DFT results

According to DFT-r2SCAN, Ru2NiCu5 (C2/m) (under 20 GPa) has a density of states within about 0.2 eV of the Fermi level of 0.726 states/eV per atom.
At the rev-vdW-DF2 level, BiIn2SbTe6 (Cm) shows a density of states within about 0.2 eV of the Fermi level of 0.172 states/eV per atom.
According to N12, Mg3SiO (Imma) has a density of states within about 0.2 eV of the Fermi level of 0.059 states/eV per atom.
At the BEEF-vdW level, Cr2Ru3Al (P4/mmm) shows a density of states within about 0.2 eV of the Fermi level of 0.882 states/eV per atom, a spin polarisation near the Fermi level of 70.95 %, a largest spin moment on one atom of 1.570 μB, a magnetocrystalline anisotropy (positive for an easy axis) of 0.018 meV/atom, a magnetocrystalline anisotropy per volume (positive for an easy axis) of 0.229 MJ/m³ and an orbital moment of the most magnetic element of 0.020 μB.
According to r2SCAN+rVV10, WPBi (I4/mmm) has a density of states within about 0.2 eV of the Fermi level of 0.477 states/eV per atom.
According to r2SCAN+D3(BJ), YPd2Al (P6_3/mmc) (+2% biaxial strain parallel to (0001), zero out-of-plane strain) has a density of states within about 0.2 eV of the Fermi level of 0.548 states/eV per atom, an energy relative to the unstrained cell of 12.20 meV/atom and a mean in-plane stress, positive in tension of 5.135 GPa.
At the DFT-r2SCAN level, WMn2AlB4 (Pmmm) (at the lattice parameters of CrMn2AlB4) shows a density of states within about 0.2 eV of the Fermi level of 0.292 states/eV per atom, a spin polarisation near the Fermi level of 8.13 %, a shear modulus (Hill average) of 219.3 GPa, a Young's modulus (Hill average) of 546.9 GPa, a largest spin moment on one atom of 1.537 μB and a Poisson's ratio (Hill average) of 0.247.
According to DFT-r2SCAN, InTe2 (P-3m1) ((10-10) in-plane biaxial strain of +1%) has a density of states within about 0.2 eV of the Fermi level of 0.588 states/eV per atom, a mean Fermi velocity of 7.090 10⁵ m/s, an energy relative to the unstrained cell of 1.317 meV/atom and a mean in-plane stress, positive in tension of 0.685 GPa.
At the HISS level, Dy3Ag3Si2Ge (P-62m) shows a density of states within about 0.2 eV of the Fermi level of 0.098 states/eV per atom, a spin polarisation near the Fermi level of 9.03 % and a largest spin moment on one atom of 5.046 μB.
At the TASK level, Sb3Se4 (R-3m) (-3.6% uniaxial strain along [11-20]) shows a density of states within about 0.2 eV of the Fermi level of 0.215 states/eV per atom.
At the DFT-r2SCAN level, TaNb7 (I4/mmm) shows a density of states within about 0.2 eV of the Fermi level of 1.445 states/eV per atom, a shear modulus (Hill average) of 33.06 GPa, a Young's modulus (Hill average) of 93.43 GPa, an elastic constant C11 of 217.6 GPa, an elastic constant C12 of 179.8 GPa and an elastic constant C13 of 138.4 GPa.
At the DFT-r2SCAN level, Ta2Cr (I4/mmm) (uniaxially strained by +1% along [110], zero transverse strain) shows a density of states within about 0.2 eV of the Fermi level of 1.123 states/eV per atom, a mean Fermi velocity of 3.795 10⁵ m/s, an energy relative to the unstrained cell of 1.400 meV/atom and a uniaxial stress, positive in tension of 2.697 GPa.
At the DFT-r2SCAN level, Mn3Fe2Co2 (Fmmm) shows a density of states within about 0.2 eV of the Fermi level of 0.625 states/eV per atom, a spin polarisation near the Fermi level of -52.40 % and a largest spin moment on one atom of 3.673 μB.
At the vdW-DF3-opt1 level, Sc2Ti3N4 (P-3m1) (remark: doubtful) shows a density of states within about 0.2 eV of the Fermi level of 0.430 states/eV per atom.
At the AM05 level, Ti2AlC MAX phase ((10-10) in-plane biaxial strain of +3%) shows a density of states within about 0.2 eV of the Fermi level of 0.363 states/eV per atom.
According to DFT-HSE06, CaPt2As (I-42d) has a density of states within about 0.2 eV of the Fermi level of 0.238 states/eV per atom.
According to DFT-r2SCAN, WAu4 (I4/m) (-1% strain applied along the [100] axis) (remark: doubtful: the average over energy may be far from the value at the Fermi level itself, and can even change the other way) has a density of states within about 0.2 eV of the Fermi level of 0.894 states/eV per atom.
According to DFT-PBEsol, Hf3Ga3Al2 (Pmmm) (at the lattice parameters of Ti3Ga3Al2) has a density of states within about 0.2 eV of the Fermi level of 0.414 states/eV per atom, a shear modulus (Hill average) of 100.6 GPa, a Young's modulus (Hill average) of 255.3 GPa, a Poisson's ratio (Hill average) of 0.269, a longitudinal speed of sound in a polycrystal of 5.426 km/s and a transverse speed of sound in a polycrystal of 3.050 km/s.
According to DFT (LDA), Ba2IrO4 (I4/mmm) ((001) in-plane biaxial strain of +2%) has a density of states within about 0.2 eV of the Fermi level of 0.613 states/eV per atom.
According to SG4, Hf8V (I4/mmm) (at the lattice parameters of Ta8V) has a density of states within about 0.2 eV of the Fermi level of 1.375 states/eV per atom.
At the DFT-PBEsol level, InAl4N2As3 (R3m) (at the lattice parameters of InGa4N2As3) shows a density of states within about 0.2 eV of the Fermi level of 0.096 states/eV per atom.
At the DFT-HSE06 level, BeCdPb2As4 (I-4) (-3.6% uniaxial strain along [110]) shows a density of states within about 0.2 eV of the Fermi level of 0.019 states/eV per atom.
According to DFT-r2SCAN, A15 Cr3Ru has a density of states within about 0.2 eV of the Fermi level of 1.298 states/eV per atom, a shear modulus (Hill average) of 110.1 GPa, a Young's modulus (Hill average) of 292.8 GPa, an elastic constant C11 of 463.8 GPa, an elastic constant C12 of 197.8 GPa and an elastic constant C44 of 97.01 GPa.
In experiments on CoNi (alloy, Fm-3m), the ordered moment is 1.8 μB (for Co, neutron diffuse scattering). According to DFT-PBEsol, CoNi (P-3m1) has a density of states within about 0.2 eV of the Fermi level of 0.995 states/eV per atom, a mean Fermi velocity of 3.048 10⁵ m/s, a spin polarisation near the Fermi level of -68.11 % and a largest spin moment on one atom of 1.607 μB.